First-principles data

Fe₃Pt (R3̄m, rhombohedral) (transition: Curie) was studied in PBE linear response, Monte Carlo, where its linear-response Curie temperature TC equals 1183 K. Experimentally, Fe3Pt (Pm-3m) has a Curie temperature of 410 K.
Na₃YCl₆ (sodium yttrium chloride) (R3̄, rhombohedral) was studied in DFT (PBE), where its ΔHf equals -2.06 eV per atom.
Within HSEsol, KAlS₂ (C2/c, monoclinic) is found to have a calculated Eg (direct) of 4.48 eV and a calculated density of 2.06 g/cm3.
Mn₇Br₁₃ (P3, trigonal) was studied in r2SCAN+U+rVV10, where its calculated density equals 4.37 g/cm3 and its E_hull (compound itself excluded from the hull) equals 109 meV per atom.
Within r2SCAN meta-GGA, Sr₃Be₃W₂O₁₂ (Ia3̄d, cubic) is found to have a ΔHf of -2.82 eV per atom.
Li₂YSi₂ (P4/mmm, tetragonal) was studied in DFT (PBE), where its net spin moment equals 0.00 μB/atom.
cubic SrF2 (Fm-3m) was studied in a fit to the RPA's screening (on r2SCAN's bands), where its inverse screening radius equals 1.46 Å⁻¹.
Within DFT (PBE), EuPt₄B (P6/mmm, hexagonal) is found to have a mean atomic volume of 16.8 Å3/atom. Experiment gives it a volume of 16.94 Å³/atom (293 K, diffraction).
Within DFT (PBE), KAl₂S₂I₃ (P1̄, triclinic) (spin-paired calculation) is found to have a mean atomic volume of 49.2 Å3/atom.
LaAg2F9 (P4/nbm) was studied in r2SCAN meta-GGA, where its net spin moment equals 0.00 μB/atom.
Within r2SCAN+rVV10, NaVF₃ (Fdd2, orthorhombic) is found to have a calculated density of 3.28 g/cm3, an E_hull (compound itself excluded from the hull) of 69 meV per atom and a cohesive energy of the solid of 4.73 eV per atom.
Ac2Ti3O9 (P4/mmm) was studied in r2SCAN+U, where its ΔHf equals -3.57 eV per atom.
β-strontium monoaluminate (P6₃22, hexagonal) was studied in r2SCAN meta-GGA, where its mean atomic volume equals 14.0 Å3/atom. When SrAl2O4 (P21) is measured, the volume is 13.71 Å³/atom (diffraction).
Within PBE with spin-orbit coupling, by independent particles and with the shift to HSE06's gap, at long wavelengths, MgInGaTe₄ (I4̄, tetragonal) (gap: HSE06, wavelength: 589, thickness: 500) is found to have an index of refraction n(λ → ∞) at the independent-particle level with spin-orbit effects of 2.82 and a static birefringence Δn (IPA, with SOC) of 0.013.
VFe₄As₄ (C2/m, monoclinic) was studied in DFT (PBEsol), where its mean atomic volume equals 13.9 Å3/atom.
Within DFT (PBE), Ta₄W₃Os₂Cu (R3̄m, rhombohedral) is found to have a calculated density of 17.61 g/cm3, a cohesive energy of the solid of 7.93 eV per atom and a DOS at the Fermi level of 0.42 per eV per atom.
K₂CuRhBr₆ (R3̄, rhombohedral) (spin-paired calculation) was studied in r2SCAN+rVV10, where its calculated Eg (direct) equals 0.78 eV.
Ta₃PdS (P4/nmm, tetragonal) was studied in DFT (PBE), where its net spin moment equals 0.00 μB/atom.
K₃P (tripotassium phosphide) (P6₃cm, hexagonal) was studied in LAK, where its mean atomic volume equals 34.1 Å3/atom.
SmAg₂Ge₂ (I4/mmm, tetragonal) was studied in the free ion's multiplets, where its theoretical free-ion effective moment per f ion at 300 K equals 1.6 μ_B.
FeTcF₇ (Cm, monoclinic) was studied in r2SCAN+U, where its ΔHf equals -2.41 eV per atom.
Within PBEsol with the coupling to phonons, La₃Al (Pm3̄m, cubic) is found to have an electronic specific heat coefficient γ of 33.50 mJ/(mol K²).
Within r2SCAN+U, LiFe₃O₄ (Pmmn, orthorhombic) is found to have a largest local moment of 3.77 μ_B, a saturation magnetization of 0.00 T and an energy gain of the FM state over the most stable alternative spin configuration of -106 meV per magnetic atom.
NaLaGe (Pnma, orthorhombic) was studied in r2SCAN meta-GGA, where its elastic shear modulus equals 27 GPa and its elastic modulus equals 66 GPa.